First-principles data

Calculations on W3Hg (space group Pm-3n) (on the lattice of Ta3Hg) with GGA-PBEsol (remark: without LO-TO splitting) yield a maximum zone-center phonon frequency (no LO-TO splitting) of 147 cm^-1. With rVV10, we obtain for rhombohedral Mo<sub>2</sub>SSe<sub>2</sub>Te (space group R3m) (+2.4% biaxial strain in the (0001) plane, other dimensions held) a lowest q = 0 optical phonon frequency ν<sub>opt</sub> (minus sign if imaginary) of 23.53 cm^-1. With TASK, we obtain for Ag2Al2STeSe2 (space group C2) a harmonic mean of the directional hole effective masses of 0.580 m_e. With r2SCAN meta-GGA, we obtain for cubic cesium sodium indium hydride (Cs<sub>2</sub>NaInH<sub>6</sub>) (space group Fm-3m) (at 1.5 GPa) (remark: without LO-TO splitting) a maximum zone-center phonon frequency (no LO-TO splitting) of 1390 cm^-1. With r2SCAN+D3(BJ), we obtain for trigonal zirconium vanadium iodide (ZrVI<sub>6</sub>) (space group P-31m) (at 8 GPa) (remark: not the ground state) a unit-cell parameter a of 6.543 Å, a unit-cell parameter c of 6.314 Å, a density of 6.409 g/cm³, a mean nearest-neighbour distance of 2.751 Å, a minimum distance from Zr to its nearest neighbors of 2.794 Å and a distance from zirconium to the furthest atom in its first coordination sphere of 2.794 Å. With HSE06 hybrid DFT, we obtain for MgLa2SnO6 (space group R-3) (remark: without LO-TO splitting) a maximum zone-center phonon frequency (no LO-TO splitting) of 690 cm^-1. Measurements on MgLa2SnO6 (P21/c) find a highest zone-centre phonon of 668.6 cm⁻¹ (powder, Raman). Calculations on orthorhombic bismuth oxysulphide (space group Pnnm) (+1% uniaxial strain along [001], other dimensions held) with PET-MAD-S 1.6 (machine-learned potential) (remark: without LO-TO splitting) yield a maximum zone-center phonon frequency (no LO-TO splitting) of 533 cm^-1. Calculations on monoclinic copper zinc scandium selenide (CuZnScSe<sub>3</sub>) (space group Cm) with HSE06 hybrid DFT (remark: doubtful) yield a harmonic mean of the directional hole effective masses of 0.947 m_e. Calculations on tetragonal Cs<sub>2</sub>BaCl<sub>2</sub>Br<sub>2</sub> (space group I4/mmm) with rSCAN (remark: doubtful: it includes the strain energy of another functional's geometry) yield a heat of formation of -2.36 eV atom⁻¹. With DFT-LDA, we obtain for rhombohedral indium gallium aluminum arsenide (InGa<sub>3</sub>Al<sub>4</sub>As<sub>8</sub>) (space group R3m) (on the lattice of InGa3Al4P8) a computed band gap of 0.82 eV. With HSE06 hybrid DFT, we obtain for monoclinic lead tin oxide (PbSn<sub>4</sub>O<sub>9</sub>) (space group C2) (remark: without LO-TO splitting) a maximum zone-center phonon frequency (no LO-TO splitting) of 840 cm^-1. Calculations on rhombohedral Mg<sub>4</sub>ZnS<sub>3</sub>Se<sub>2</sub> (space group R3m) with TM yield a heat of formation of -1.25 eV atom⁻¹. Calculations on MgZn2O3 (space group P3m1) (+3% biaxial strain in the (0001) plane) with rigid-ion Morse (force field) yield a mean atomic volume of 12.2 Å³/atom. Calculations on rhombohedral Ba-Sr-Pt-Ga compound BaSrPtGa (space group R3m) with OFR2 yield a heat of formation of -0.68 eV atom⁻¹. With DFT-LDA, we obtain for tetragonal Ta<sub>8</sub>Al<sub>2</sub>SiGe (space group P422) a computed band gap of 0.00 eV. Calculations on Hf2PdSi2 (space group Immm) (at 4.5 GPa) with r2SCAN-L yield a density of states within about 0.2 eV of the Fermi energy of 0.520 states/eV per atom. With PET-OMat-S (machine-learned potential), we obtain for cubic Mo-Cu compound MoCu<sub>3</sub> (space group Pm-3m) (remark: not the ground state) a heat of formation of 0.47 eV atom⁻¹. Calculations on trigonal Ge<sub>5</sub>SnS<sub>5</sub>Te (space group P3m1) with PBE0-1/3 yield a computed E<sub>g</sub>^dir of 2.067 eV. Calculations on orthorhombic Ta-Mo compound TaMo<sub>5</sub> (space group Cmmm) (at 10 GPa) with HSE06 hybrid DFT yield a mean atomic volume of 15.2 Å³/atom. With DFT-LDA, we obtain for SrPt5 (space group P6/mmm) a mean atomic volume of 18.0 Å³/atom. In experiments on SrPt5 (P6/mmm), the volume is 18.35 Å³/atom (diffraction). Calculations on tetragonal Pt-Rh-Cu-Al compound PtRhCuAl (space group P4<sub>2</sub>/mmc) with r2SCAN meta-GGA yield a heat of formation of -0.67 eV atom⁻¹. Calculations on trigonal Sc<sub>2</sub>CH<sub>2</sub> (space group P-3m1) (-0.5% biaxial strain in the (0001) plane) with r2SCAN+rVV10 yield a mean atomic volume of 10.6 Å³/atom. Calculations on trigonal V<sub>2</sub>MoS<sub>5</sub>Te (space group P3m1) (on the lattice of W2MoS5Te) with HISS yield a computed band gap of 0.00 eV. Calculations on orthorhombic CdPb<sub>4</sub>S<sub>2</sub>Se<sub>3</sub> (space group Imm2) with GGA-PBEsol yield an effective mass of electrons of 0.67 m_e.